Simulation summary

compound, space group, measured, method, volume per atom [Å3/atom]
Zr2RhPd, P4/mmm, -, r²SCAN, 18.1
SrGeN2, "P21/c, monoclinic", -, GGA-PBE, 15.6
Tl4CdF6, I4/mmm, -, HSEsol, 19.6
Pb2TiTeO6, P4mm, -, r2SCANh, 15.2
rubidium hydroxide, "R3m, rhombohedral", -, r2SCAN+rVV10, 16.6
BaPdPb, P63/mmc, -, GGA-PBE, 32.1
TlAuTe, "P63/mmc, hexagonal", -, r2SCAN+rVV10, 29.2
CsCu3S2, P-3m1, -, r²SCAN, 27.3
BiSbS3, "Pnma, orthorhombic", -, r2SCAN+rVV10, 24.8
Co2(AsO4)F, "I41/amd, tetragonal", -, r2SCAN+U, 12.3
zinc-blende HgSe, F-43m, volume = 27.98 Å³/atom (diffraction), r2SCAN+rVV10, 29.0
ZrCuSiAs, "P4/nmm, tetragonal", -, r²SCAN, 16.2
Cs2K2V3F10, "C2/m, monoclinic", -, r2SCAN+U, 17.3
Pb2ZnMoO6, "Cm, monoclinic", -, r2SCAN+rVV10, 13.3
Rb2NaTiF6, "Immm, orthorhombic", -, r2SCAN+U, 15.4
Ti3NbHg2C2, "P3m1, trigonal", -, r²SCAN, 15.0